Simulation summary

Ba2ZnWO6 (Fm-3m), +1.2% biaxial strain in the (110) plane | r2SCAN meta-GGA | atomic volume 13.6 Å3/atom [experiment: unstrained Ba2ZnWO6 (Fm-3m): volume = 13.37 Å³/atom (diffraction)]
Ca3Fe2PbO9 (P-3m1) | PET-OMat-S (machine-learned potential) (remark: doubtful: it relaxed to a cell whose proportions differ from the given one's by over 8%; without LO-TO splitting) | highest Γ-point phonon frequency 683 cm^-1
AsSeBr (R3m, No. 160) | HSE06+D3(BJ) | atomic volume 24.7 Å3/atom
ZrAuAg2 (Pmm2, No. 25) | optB88-vdW | D(E) averaged from about 0.2 eV below to about 0.2 eV above E_F 0.614 states/eV per atom | mean Fermi speed 4.400 10⁵ m/s
eta-AuSn4 (Ccce, No. 68), under uniaxial strain of -1.5% in the [100] direction | MACE-MPA-0 (machine-learned potential) | total energy per atom referenced to zero strain 0.681 meV/atom | uniaxial stress (+ tensile, − compressive) -0.554 GPa
Zr2Ru3In (P4/mmm, No. 123) | TM | D(E) averaged from about 0.2 eV below to about 0.2 eV above E_F 0.399 states/eV per atom
YAgCu (I4mm) | HSE06 hybrid DFT | incompressibility 76 GPa
Li5Ag (P-62m, No. 189) | r2SCAN meta-GGA | atomic volume 17.8 Å3/atom
TaIrCoAl (R3m, No. 160), -3% isotropic strain within the (110) plane | MS1 | magnetic moment per atom 0.00 μB per atom
HgTlAlSeTe3 (P1, No. 1) | r2SCAN+D3(BJ)-ATM | atomic volume 32.4 Å3/atom
Ta4Al3GaB4 (Cm) | r2SCAN meta-GGA | mass density 10.21 g/cm^3 | mean distance to the closest neighbouring atom 2.223 angstrom | a 6.660 angstrom | b lattice parameter 6.175 angstrom | unit-cell parameter c 7.448 angstrom | β (conventional cell) 102.9 deg
Hf3TiSn2 (Fmm2, No. 42) | r2SCAN meta-GGA | frequency of the lowest Γ-point optical mode (negative values denote imaginary frequencies) 34.16 cm^-1